Formula; Symmetry; System; observed; Theory; Remark; Result
extra copper atom in sp² amorphous BN; -; charge q = -1, EF − E_VBM = Eg/2, mean of the per-cell minimum-energy sites; -; DD-PBE0 on r²SCAN geometries; "not checked against measurements; the glass is a bond-switching model; the glass settled further in some cells"; solution energy (against a free Cu atom) -1.45 eV
neutral Sc atom interacting with a neutral Cu atom in vacuum; -; lowest-energy electronic solution found, vs. two non-interacting atoms; -; scalar-relativistic r²SCAN; not checked against measurements; "interaction energy (1.1 Å apart) 43.96 eV; interaction energy (1.2 Å apart) 26.83 eV; interaction energy (1.3 Å apart) 16.20 eV; interaction energy (1.4 Å apart) 9.665 eV; interaction energy (1.5 Å apart) 5.631 eV; interaction energy (1.6 Å apart) 3.110 eV"
unpassivated, adsorbate-free Si(001) surface, 2×1; -; "reaction Si2H6(g) → Si2H5* + H* (dissociative adsorption; Si2H5 goes to the Ge atom and H to the Si atom) at neighbouring atoms of two dimers in one row (bare Si and bare Ge), surface cell area 2.36 nm²"; -; r²SCAN+rVV10; a state with two lone dangling bonds may have a lower, spin-polarized form; zero-point correction to the reaction energy (from the separated reactants to the product) 0.03 eV
vapor-phase ligand metathesis of WCl5 with SiH(CH3)3 giving WHCl4 and SiCl(CH3)3; -; -; -; ωB97M-V//ωB97X-D3(BJ); "not checked against measurements; strong spin-orbit coupling is left out"; "reaction enthalpy at 298 K -37.0 kJ/mol; Gibbs energy of reaction at 100 °C and 1 bar -44.5 kJ/mol; Gibbs energy of reaction at 200 °C and 1 bar -46.6 kJ/mol; Gibbs energy of reaction at 300 °C and 1 bar -48.7 kJ/mol; Gibbs energy of reaction at 400 °C and 1 bar -50.8 kJ/mol"
Si32P4O74 supercell representing PSG with Si/P = 8; -; reaction Si-O + HF → Si-F + H-O of one molecule with one Si-O bond, single typical site: bond length 1.6 Å, Si under attack with 4 O neighbors, departing O with 2 Si neighbors and a bond angle of 156°; -; r²SCAN on r²SCAN+rVV10 geometries; "barely checked against measurements; the glass is a bond-switching model; probably about 0.2 eV too low, to judge by coupled cluster on molecules"; "transition-state energy (relative to the free gas and the empty glass) 1.34 eV; activation barrier (from the molecule's lowest state beside the bond) 1.72 eV"
neutral In atom interacting with a neutral Hf atom in vacuum; -; lowest state found, impact parameter b = 0, vs. Ecm; -; scalar-relativistic CCSD(T); "not checked against measurements; lacks spin-orbit coupling, which matters here"; "distance of closest approach (at 30 eV) 1.534 Å; distance of closest approach (at 100 eV) 1.228 Å"
Si (silicon); -; Zn_Si-In_Si, charge 0, spin 1/2, about Cs symmetry, nucleus: Zn with 3 Si at 2.32 to 2.38 Å and 1 In at 2.89 Å, part of the defect, 2.38 Å from the atom with the most spin; -; DD-PBE0 on HSE06 geometries; "the cell is far too small for this state; the isotropic part lacks core polarization"; "isotropic ⁶⁷Zn hyperfine coupling a -9.26 MHz; axial ⁶⁷Zn hyperfine coupling b (A∥ = a + 2b) 6.40 MHz"
a-InGaZnO4 at a low density of 5.53 g/cm³; -; "In atom (neighbours O at 2.06, 2.08, 2.12, 2.21, 2.34 and 2.44 Å; nearest metal Ga at 3.06 Å; 2.89 Å from the defect) at interstitial H (charge 0; as H on metal; nearest metals Zn at 1.8 Å, In at 2.4 Å, Zn at 2.5 Å, In at 2.9 Å and Ga at 3.2 Å)"; -; r2SCAN; "a learned potential made the glass; this method's Ga and In couplings were 30 to 70% too small in two measured radicals; the isotropic part lacks core polarization; this form is never the stable one in HSE06"; "isotropic ¹¹⁵In hyperfine coupling -24.6 MHz; principal ¹¹⁵In hyperfine value (smallest in size) -23.9 MHz; principal ¹¹⁵In hyperfine value (middle in size) -24.2 MHz; principal ¹¹⁵In hyperfine value (largest in size) -25.8 MHz"
the gas-phase ligand exchange SiF4 + Al(CH3)3 → SiF3CH3 + Al(CH3)2F; -; -; -; ωB97X-D3(BJ); -; "Si-F distance (reacting bond in the first reactant) 1.57 Å; Si-F Mayer bond order (reacting bond in the first reactant) 1.20; Hirshfeld charge on the Si in the first reactant 0.69 e; Al-C distance (reacting bond in the second reactant) 1.96 Å; Al-C Mayer bond order (reacting bond in the second reactant) 1.05; Hirshfeld charge on the Al in the second reactant 0.59 e"
amorphous carbon-doped silicon oxide (SiCOH) with a methyl/Si molar ratio of two thirds (represented by Si27C18O45H54); -; one HCl molecule; -; transition-state theory on rev-vdW-DF2 on r²SCAN+rVV10 geometries; "not checked against measurements; the glass is a bond-switching model; uncertain by an order of magnitude or more; a real film may be far more permeable; in some cells one of the path's saddles is unconfirmed, so the barrier may be too low, or a lower path may be missing, or the top is approximate, as no saddle converged, or what the saddle joins is unconfirmed"; "log10 of the permeability in mol/(m s Pa) (dilute gas, 200 °C, median over 5 cells) -16.5; log10 of the permeability in mol/(m s Pa) (dilute gas, 400 °C, median over 5 cells) -15.8"
gaseous Mn(CO)2; -; name: dicarbonylmanganese; -; r²SCAN-D4//ωB97X-D3(BJ); not checked against measurements; "vertical ionization energy 7.42 eV; vertical electron affinity 0.47 eV"
amorphous In-Ga oxide (In:Ga = 1:5); -; "O atom (neighbours Ga at 1.86 Å (which has 5 O), In at 2.14 Å (5 O); H at 0.994 Å; 0.99 Å from the defect) at interstitial H (charge 0; as a hydroxyl; nearest metals Ga at 2.1 Å, Ga at 2.4 Å, In at 2.7 Å, Ga at 2.7 Å and Ga at 3.3 Å)"; -; r2SCAN; "a learned potential made the glass; this form is never the stable one in HSE06"; "net s spin on the atom (in its PAW sphere) 0.009 electrons; net p spin on the atom (in its PAW sphere) 0.060 electrons"
gaseous Sn(OH)(dmamp)⁻; -; doublet, rearranged, anion of: (1-dimethylamino-2-methyl-2-propoxo)(hydroxo)tin; -; ωB97X-D3(BJ); -; "shortest Sn-O distance 2.081 Å; Sn-N distance 5.141 Å"
surface reaction Al(CH2CHCH2)(C2H5)2_ads → Al(C2H5)2_ads + CH2CHCH2_ads at the Al/Co-terminated (110) surface of CoAl; -; -; -; RPBE//rev-vdW-DF2; the saddle has no imaginary mode on a rigid slab; energy of the transition state relative to the gas-phase reactant -1.07 eV
amorphous oxide of In and Ga in the atomic ratio 1:1; -; "O atom (bonded to 2 In and 2 Ga; 2.99 Å from the defect) at an O vacancy holding one H (charge +1; as H on metal; the missing O was bonded to 2 In and 2 Ga; nearest metals In at 2.2 Å, Ga at 2.4 Å, Ga at 2.4 Å, In at 2.8 Å and Ga at 3.4 Å)"; -; LAK on r²SCAN geometries; "such values missed their lab check; a learned potential made the glass"; quadrupole coupling C_Q of ¹⁷O 3.56 MHz
Ge in place of one Si atom 5.1 Å below the Si-terminated PtSi(011) surface; -; axes b < a < c; -; r²SCAN+rVV10 on rescaled rev-vdW-DF2 geometries; the same calculation in rev-vdW-DF2 missed its lab check on pure metals; substitution energy (Ge taken from solid Ge, Si returned to solid Si) 0.47 eV
Ru (ruthenium); P63/mmc; F_i at the I2 fault lying in the (0001) plane; -; r2SCAN; -; "Bader charge of F (on the lowest site in the fault) -0.70 e; distance from F to its nearest atom (on the lowest site in the fault) 1.975 Å; Bader charge of F (far from the fault) -0.70 e; distance from F to its nearest atom (far from the fault) 1.933 Å; relaxation volume (far from the fault) 13.6 Å³"
full-Heusler LuPd2Sn; -; -; a = 6.644 Å (powder X-ray diffraction); PBEsol; -; lattice constant a 6.619 Å
wurtzite BeO; P63mc; Si on O's site; -; DD-RSH-CAM; -; "zero phonon line (hole capture at charge 0) 6.28 eV; relaxation energy (hole capture at charge 0) 1.25 eV; mean phonon energy (hole capture at charge 0) 109 meV; lower bound on the Huang Rhys factor (hole capture at charge 0) 11.5; classical barrier to nonradiative capture (hole capture at charge 0) 5.07 eV; emission peak if radiative (hole capture at charge 0) 5.03 eV"
free-standing 2H-MoTe2 monolayer with Cu at the Te site; -; -; -; HSE06; such values missed their lab check; "transition level above valence band (+1/0) 0.34 eV; transition level below conduction band (+1/0) 1.23 eV; transition level relative to the vacuum level (+1/0) -4.88 eV; transition level above valence band (0/-1) 0.96 eV; transition level below conduction band (0/-1) 0.61 eV; transition level relative to the vacuum level (0/-1) -4.26 eV"
amorphous oxide with a metal composition of In:Ga:Zn = 1:3:2; -; "H atom (neighbours Zn at 1.85 Å (which has 4 O); nearest O at 2.33 and 2.50 Å) with the most spin in its sphere at interstitial H (charge 0; as H on metal; nearest metals Zn at 1.9 Å, Zn at 2.5 Å, Ga at 2.5 Å, Zn at 2.7 Å and Ga at 3.0 Å)"; -; r2SCAN; "a learned potential made the glass; the structure isn't a minimum in HSE06; this form is never the stable one in HSE06"; net s spin on the atom (in its PAW sphere) 0.284 electrons
Rh; Fm-3m; free-standing 0.67 nm thick (110) film, 5 atomic layers, with 9.8 O atoms/nm² adsorbed in an ordered layer on the top face, 300 K, current along [1-10]; -; r2SCAN; "not checked against measurements; magnetic here, unlike the bulk, perhaps spuriously; functionals differ widely on its moments"; "ballistic conductance per width 10.6 G₀/nm; ballistic conductance per cross-sectional area 1.22 ×10¹⁵ S/m²; ratio to the bulk's ballistic conductance per area 0.527; ratio to the bulk's conductivity (at the same constant relaxation time) 0.346; share of the ballistic conductance in the majority spin channel 44 %; ratio to the clean film's ballistic conductance (along the same crystal direction) 0.789"
GaAs; F-43m; ordered alloy with Y on 1 of 8 Ga sites, neutral Ga7YAs8 cell of symmetry F-43m, in tension along [111], other stresses relaxed; -; r2SCAN; -; "true tensile stress (at 13.8% tensile strain) 8.20 GPa; true tensile stress (at 15% tensile strain) 7.14 GPa"
gas-phase electron–NCl2 collision process yielding the NCl⁺ fragment ion, a neutral Cl atom and 2 free electrons; -; -; -; B2GP-PLYP-D3(BJ)//ωB97X-D3(BJ); not checked against measurements; thermochemical threshold energy at 0 K 12.68 eV